| compound | symmetry | system | observed | functional | remark | result |
|---|---|---|---|---|---|---|
| Ni2PrCaO6 | P21/m | (10-1) surface | - | DFT-r2SCAN | - | surface energy 1.47 J/m² |
| Sb3AsS6 | Pmc21 | - | - | r2SCAN+rVV10 | - | formation energy -0.26 eV per atom |
| Pt8V | I4/mmm | (411) surface | - | DFT-r2SCAN | - | work function 5.34 eV |
| GaCrTi3Ge3 | P-31m | - | - | DFT-r2SCAN | - | density 6.49 g/cm³; energy above competing phases 210 meV/atom; cohesive energy 4.32 eV/atom; states at Fermi level 0.73 per eV per atom |
| Ti2Cr2LaCa3O12 | Pm | - | - | DFT-r2SCAN | - | density 4.85 g/cm³; energy above competing phases 7 meV/atom; cohesive energy 6.22 eV/atom |
| ZnMg2O3 | Immm | - | - | DFT-r2SCAN | - | shear modulus 110 GPa; Young's modulus 274 GPa |
| In4Tm3Li | Im-3m | temperature: melting, phases: both | - | ab initio molecular dynamics (r2SCAN, at a learned potential's melting point) | with its light atoms made heavier | mean diffusion coefficient of the melt's atoms at the calculated melting point, by ab initio dynamics 0.8 10⁻⁵ cm²/s |
| Au2Rb3Br | I4/mmm | - | - | DFT-r2SCAN | - | bulk modulus 12 GPa |
| InPt | C2/m | (40-1) surface | - | DFT-r2SCAN | - | work function 4.33 eV |
| Bi2NiTi4 | I4/mcm | (110) surface | - | DFT-r2SCAN | - | surface energy 0.74 J/m² |
| B11 AgTi | - | - | - | DFT-r2SCAN | - | magnetic moment 0.00 μB per atom |
| SnAu2SeS2 | Cmc21 | - | - | DD-r2SCANH with spin-orbit coupling | - | calculated band gap 2.20 eV |
| Mn4N3 | I4/mmm | - | - | DFT-r2SCAN | - | volume 10.2 Å³ per atom |
| 3R-CuYO2 | - | - | - | AFQMC on cohesion (with the RPA's size correction) | - | cohesive energy by AFQMC 6.024 eV per atom; share of the cohesive energy that comes from correlation 34 % |
| WY2O6 | I-42m | - | WY2O6 (P212121): volume = 13.01 Å³/atom (diffraction) | DFT-r2SCAN | - | volume 14.3 Å³ per atom |
| Cu2GaAlSe4 | I-4 | - | CuAl0.5Ga0.5Se2 (alloy): band gap = 2.21 eV (single crystal, 10 K, from A exciton series, wavelength-modulated reflectivity) | DFT-HSE06 | - | calculated band gap 1.78 eV |